Simulation summary

Task: estimate the PBE+U result for Li5NiOF5 (P4/mmm, #123).
Answer: net magnetization 0.00 μB/atom

Q: What does PBEsol give for Ge5Sn (I-4m2, #119) (+0.75% uniaxial strain along [001])?
A: The near-Fermi-level density of states (DOS, window half-width ≈ 0.2 eV) is 0.048 states/eV per atom, the strain energy is 0.305 meV atom⁻¹ and the longitudinal stress in uniaxial tension (+) or compression (−) is 0.570 GPa.

Task: estimate the PBE result for CuAu-ordered GaAlN2 (P-4m2) (-1.5% biaxial strain in the (110) plane).
Answer: static relative permittivity 9.4

Task: estimate the PBEsol result for L12 LaSn3 (Pm-3m) (+2.25% uniaxial strain along [001], other dimensions held) (remark: without LO-TO splitting).
Answer: highest-frequency Γ mode without LO–TO splitting 143 cm^-1

Task: estimate the PW91 result for hafnium disilicide (HfSi2) (P6422, #181).
Answer: theoretical bandgap energy 0.00 eV
Experimentally, HfSi2 (Cmcm) has a band gap of 0 eV (metallic, no gap).

Q: What does PBEsol give for molybdenum mononitride (MoN) (P63/mmc, #194) (-4.5% uniaxial strain along [0001])?
A: The theoretical bandgap energy is 0.00 eV.
Experiment gives unstrained MoN (hexagonal, ordered, P63mc) a band gap of 0 eV (a metal, no gap).

Task: estimate the r2SCAN result for SnGeSi2O8 (Imm2, #44).
Answer: theoretical lowest direct band-gap energy E_dir 3.407 eV

Task: estimate the PBEsol result for Al2NP (R3m, #160) (+2% uniaxial strain along [1-100]).
Answer: ⟨ε⊥⟩ -0.488 %

Task: estimate the PET-OMat-S (machine-learned potential) result for InCrV2O8 (C2/m, #12) (-1% biaxial strain in the (001) plane).
Answer: strain energy 1.509 meV atom⁻¹ and mean in-plane normal stress in the tension-positive convention -1.813 GPa

Q: What does PBE+D3(BJ) give for BiSbS3 (C2/m, #12)?
A: The enthalpy of formation is -0.36 eV per atom.

Q: What does LAK give for RbLiSO (P3m1)?
A: The volume per atom is 22.8 Å^3/atom.

Task: estimate the PBE result for SiGe5N8 (Cc, #9) (-2.4% biaxial strain in the (001) plane).
Answer: theoretical lowest direct band-gap energy E_dir 3.354 eV

Q: What does rev-vdW-DF2 give for manganese(II) iodide (MnI2) (C2/m, #12) (+1.6% uniaxial strain along [010])?
A: The maximum first-shell bond length around manganese is 2.891 Å and the ⟨ε⊥⟩ is -0.417 %.

Q: What does SevenNet-l3i5 (machine-learned potential) give for Ag4OI2 (I4/mmm, #139)?
A: The lowest optical-branch frequency at the BZ center (negative for an imaginary mode) is 14.20 cm^-1.

Q: What does PBEsol+D3 give for wurtzite aluminum nitride (P63mc, #186)?
A: The lowest optical-branch frequency at the BZ center (negative for an imaginary mode) is 236.4 cm^-1.

Task: estimate the PBE+U result for Na2FeGeO4 (Pmn21, #31).
Answer: largest local magnetic moment (spin contribution) 3.710 Bohr magnetons

Task: estimate the optB88-vdW result for GaB3N3Sb (Pmm2, #25).
Answer: near-Fermi-level density of states (DOS, window half-width ≈ 0.2 eV) 0.131 states/eV per atom

Q: What does PBE give for LaIn2Sn (P4/mmm, #123) (on the lattice of LaSnPb2)?
A: The Hill-averaged shear modulus GH is 17.45 GPa, the E_VRH is 44.99 GPa, the elastic stiffness coefficient c11 is 55.86 GPa, the elastic stiffness coefficient c12 is 24.95 GPa, the elastic stiffness coefficient c13 is 25.01 GPa and the elastic stiffness coefficient c33 is 58.73 GPa.

Q: What does PBEsol give for Al2PAs (R3m, #160)?
A: The hole conductivity effective mass (directional harmonic mean) is 0.277 m_e.

Q: What does PBE+D3(BJ) give for Mo2S3Te (Pmn21, #31)?
A: The enthalpy of formation is -0.81 eV per atom.

Q: What does PBE+SOC give for B2 MgAg (Pm-3m) (+3% uniaxial strain along [110], other dimensions held) (remark: without LO-TO splitting)?
A: The highest-frequency Γ mode without LO–TO splitting is 212 cm^-1.

Task: estimate the PBEsol result for indium oxyfluoride (InOF) (Fddd, #70).
Answer: volume per atom 12.6 Å^3/atom
Experimentally, it has a volume of 12.48 Å³/atom (diffraction).

Q: What does r2SCAN give for GST (Ge2Sb2Te5) (Cm, #8)?
A: The enthalpy of formation is -0.05 eV per atom.
In the lab, Ge2Sb2Te5 (layered tetradymite-like, P-3m1) shows a formation enthalpy of -96.16 kJ/mol, or -0.1107 eV/atom (298 K, silver-saturated, extrapolated from 455-505 K, EMF of galvanic cells).

Task: estimate the SevenNet-0 (machine-learned potential) result for Mn6InZnN2 (P4/mmm, #123).
Answer: bulk elastic modulus 68 GPa